## Y4CuO7 (C2/m)
DFT (LDA) results
remark: doubtful: it includes the strain energy of another functional's geometry
heat of formation: -3.36 eV per atom

## Hg₃Zn₂Te₅ (R3m)
DFT (r2SCAN) results
heat of formation: -0.32 eV per atom

## LaGe₂BiO₆ (R-3m)
DFT (PBEsol) results
heat of formation: -1.60 eV per atom

## Cu₂Ge (Pnma)
hybrid DFT (HSE06) results
remark: doubtful: it includes the strain energy of another functional's geometry
heat of formation: 0.06 eV per atom

## VMo₅Ge₂ (P-4m2)
RPA@r2SCAN results
heat of formation: -0.24 eV per atom

## SrZrSb2 (R-3m)
MACE-MPA-0 (machine-learned potential) results
heat of formation: -0.82 eV per atom

## Sr₂Pd₃ZnGe₄ (P-4m2)
hybrid DFT (HSE06) results
heat of formation: -0.67 eV per atom

## AgAu₃Sn (C2/c)
hybrid DFT (HSE06) results
heat of formation: -0.06 eV per atom

## AgInGa₅ (P4/mmm)
r2SCAN+SOC results
remark: doubtful: it includes the strain energy of another functional's geometry
heat of formation: 0.11 eV per atom

## AgAu₂InSn₂ (P-4m2)
DFT (LDA) results
remark: doubtful: it includes the strain energy of another functional's geometry
heat of formation: -0.17 eV per atom

## Al₂PAs (P4/mmm)
PET-MAD-S 1.6 (machine-learned potential) results
heat of formation: -0.31 eV per atom

## Hf₅TiRh₄ (P4/mmm)
DFT (r2SCAN) results
heat of formation: -0.75 eV per atom

## Pt₂NiTi₃ (R3m)
hybrid DFT (HSE06) results
heat of formation: -0.41 eV per atom

## Al₅N₃PAs (C222₁)
hybrid DFT (HSE06) results
heat of formation: -0.91 eV per atom

## La₄Al₃In (C2/m)
r2SCAN+SOC results
heat of formation: -0.51 eV per atom

## Pd2In (C2/m)
DFT (PBEsol) results
heat of formation: -0.53 eV per atom
experiment: Pd2In (Pnma): formation enthalpy = -181.2 kJ/mol (powder, 320 K, liquid-tin solution calorimetry)

## Ti₃Sb₄ (I4/mmm)
DFT (r2SCAN) results
heat of formation: -0.37 eV per atom

## In₂Al₄P₅Sb (P3m1)
DFT (PBEsol) results
heat of formation: -0.35 eV per atom

## Ir4AuSn5 (P4/mmm)
DFT (LDA) results
remark: doubtful: it includes the strain energy of another functional's geometry
heat of formation: 0.04 eV per atom

## Cs4RbAuO2S (P4/mmm)
rSCAN results
remark: doubtful: it includes the strain energy of another functional's geometry
heat of formation: -1.11 eV per atom

## CdGa₄Se₇ (C2/c)
AM05 results
remark: doubtful: it includes the strain energy of another functional's geometry
heat of formation: -0.51 eV per atom

## Mn₃Fe₂Co₃ (Pmm2)
SevenNet-l3i5 (machine-learned potential) results
heat of formation: -0.05 eV per atom

## ReIr₃ (P6₃/mmc)
optB88-vdW results
remark: doubtful: it includes the strain energy of another functional's geometry
heat of formation: -0.10 eV per atom

## Ni₇AuSn₈ (P-3m1)
SevenNet-0 (machine-learned potential) results
heat of formation: -0.25 eV per atom